{"compound": "tetragonal RuPtNi2(100)", "space_group": "#119", "system": "5.4 Å film", "method": "HSE06 hybrid DFT", "remark": "doubtful: it includes the strain energy of another functional's geometry", "γ_surf [J m⁻²]": 2.59}
{"compound": "V2Ru", "space_group": "P-3m1", "method": "optB86b-vdW", "remark": "doubtful: it includes the strain energy of another functional's geometry", "formation energy per atom [eV per atom]": -0.23}
{"compound": "tetragonal YCoGe", "space_group": "#129", "system": "neutral Ge monovacancy (VGe), 24-atom cell", "method": "HSE06 hybrid DFT", "near-Fermi-level density of states (DOS, window half-width ≈ 0.4 eV) [states/eV per atom]": 0.391}
{"compound": "L12 ZrAl3(111)", "system": "9.4 Å film", "expt.": "bulk ZrAl3 (tetragonal, I4/mmm): band gap 0 eV (a metal, no gap)", "method": "HSE06 hybrid DFT", "calculated E_gap [eV]": 0.00}
{"compound": "Hf2AlB6", "system": "(10-10) film, about 9 Å thick ({11-20} on the underlying hexagonal axes), with Nb for the outermost Hf", "method": "r2SCAN meta-GGA", "vacuum work function [eV]": 4.83}
{"compound": "monoclinic ZrTi2Se6", "space_group": "#12", "method": "rev-vdW-DF2", "remark": "doubtful: it includes the strain energy of another functional's geometry", "formation energy per atom [eV per atom]": -1.19}
{"compound": "tetragonal Sc2FeS4", "space_group": "#141", "system": "neutral Sc monovacancy (VSc), 28-atom cell", "method": "DFT (PBEsol)", "near-Fermi-level density of states (DOS, window half-width ≈ 0.4 eV) [states/eV per atom]": 0.499, "spin polarization near EF [%]": -72.73, "net spin magnetisation per cell [μB]": 18.87, "maximum atom-resolved spin moment [μB]": 3.384}
{"compound": "hexagonal Mg5Zn(11-20)", "space_group": "#187", "system": "6.3 Å film", "method": "HSE06 hybrid DFT", "near-Fermi-level density of states (DOS, window half-width ≈ 0.2 eV) [states/eV per atom]": 0.398}
{"compound": "tetragonal Ga3Al3N4P2", "space_group": "#115", "method": "HSE12", "calculated largest energy gap near the Fermi level [eV]": 1.615, "calculated E_gap (HOMO-LUMO) [eV]": 1.615}
{"compound": "monoclinic ZnSnPSb", "space_group": "#9", "method": "HSE06 hybrid DFT", "conduction-band effective mass [m_e]": 0.06}
{"compound": "trigonal V10Ga6C", "space_group": "#162", "system": "Ta dopant on a vanadium site (Ta_V) (site 1 of 3), 1 in 20", "method": "r2SCAN meta-GGA", "cell parameter a [angstrom]": 7.317, "c lattice constant [angstrom]": 4.910, "average distance from the dopant site to its 8 nearest neighbors [angstrom]": 2.593, "volumetric strain based on volume per atom [%]": 1.518}
{"compound": "trigonal CrMo3C2N2", "space_group": "#156", "system": "neutral C monovacancy (VC) (next to 6 Mo), 32-atom cell, from the pure elements", "method": "DFT (PBEsol)", "formation energy E_f [eV]": 1.79}
{"compound": "tetragonal Sc2TiNbGe2", "space_group": "#115", "method": "DFT (PBEsol)", "remark": "without LO-TO splitting", "maximum zone-center phonon frequency (no LO-TO splitting) [cm^-1]": 309}
{"compound": "rhombohedral AuCuSn2", "space_group": "#148", "method": "r2SCAN+SOC", "remark": "doubtful: it includes the strain energy of another functional's geometry", "formation energy per atom [eV per atom]": -0.06}
{"compound": "monoclinic CoAgCu", "space_group": "#12", "method": "DFT (PBEsol)", "aggregate compressional wave velocity VP [km s⁻¹]": 4.702, "shear sound speed (polycrystalline) [km s⁻¹]": 2.152, "Debye characteristic temperature from elastic data [K]": 307.9}
{"compound": "hexagonal MoRu4Co(11-20)", "space_group": "#187", "system": "8.1 Å film", "method": "r2SCAN meta-GGA", "total magnetic moment per atom [μB/atom]": 0.52}
{"compound": "trigonal Ni2Al2Se5", "space_group": "#164", "system": "freestanding sheet, 1 layer", "method": "DFT-LDA", "remark": "not the ground state; doubtful", "near-Fermi-level density of states (DOS, window half-width ≈ 0.2 eV) [states/eV per atom]": 0.396}
{"compound": "hexagonal Ti4AuSiN2", "space_group": "#187", "system": "neutral interstitial Au (Au_i), 32-atom cell, from the pure elements", "method": "SOGGA", "remark": "doubtful: it includes the strain energy of another functional's geometry", "formation energy E_f [eV]": 1.40}
{"compound": "orthorhombic SnTeS4", "space_group": "#31", "system": "freestanding sheet, 4 layers", "method": "rVV10", "conduction-band effective mass [m_e]": 0.21}
{"compound": "CaCuPtGe2", "space_group": "I-4m2", "system": "(100) surface, 4.2 Å film", "method": "r2SCAN meta-GGA", "vacuum work function [eV]": 3.84}
{"compound": "BaCu8P4", "space_group": "P-1", "system": "(100) surface, 15.1 Å film", "method": "DFT-LDA", "remark": "doubtful: it includes the strain energy of another functional's geometry", "γ_surf [J m⁻²]": 1.37}
{"compound": "half-Heusler LiAlSi", "system": "neutral Al monovacancy (VAl), 48-atom cell, from the pure elements", "method": "r2SCAN+rVV10", "formation energy E_f [eV]": 3.01}
{"compound": "tetragonal ScZr3Rh12", "space_group": "#123", "system": "neutral Rh monovacancy (VRh) (site 1 of 5), 32-atom cell, from the pure elements", "method": "r2SCAN meta-GGA", "formation energy E_f [eV]": 2.16}
{"compound": "monoclinic In3Al2AsSb4", "space_group": "#5", "method": "HISS", "calculated E_gap [eV]": 1.33}
{"compound": "orthorhombic Cs2AgNbS4", "space_group": "#70", "expt.": "volume 32.21 Å³/atom (diffraction)", "method": "HSE06 hybrid DFT", "V/N [Å3/atom]": 33.9}
{"compound": "tetragonal Sc3AuIn2", "space_group": "#123", "method": "r2SCAN meta-GGA", "near-Fermi-level density of states (DOS, window half-width ≈ 0.2 eV) [states/eV per atom]": 0.684}
{"compound": "SrBe2P2", "space_group": "I4/mmm", "method": "DFT (PBEsol)", "conduction-band effective mass [m_e]": 0.37}
{"compound": "tetragonal Na2BeGeSe4", "space_group": "#82", "method": "HSE06 hybrid DFT", "V/N [Å3/atom]": 24.3}
{"compound": "tetragonal CaSc4Ni5(110)", "space_group": "#123", "system": "6.7 Å film", "method": "r2SCAN meta-GGA", "vacuum work function [eV]": 3.41}
{"compound": "tetragonal IrCu2Al3", "space_group": "#123", "system": "neutral N interstitial (N_i), 24-atom cell", "method": "r2SCAN meta-GGA", "maximum change in position of a host atom [angstrom]": 0.397}
{"compound": "hexagonal BaPdP", "space_group": "#187", "system": "neutral Pd monovacancy (VPd), 24-atom cell", "method": "r2SCAN meta-GGA", "remark": "doubtful", "near-Fermi-level density of states (DOS, window half-width ≈ 0.4 eV) [states/eV per atom]": 0.588}
{"compound": "LaCuGa", "space_group": "P31m", "system": "Mg substituting for Cu (next to 3 Ga and 6 La), 1 in 18", "method": "DFT (PBEsol)", "substitution energy [eV]": 0.89}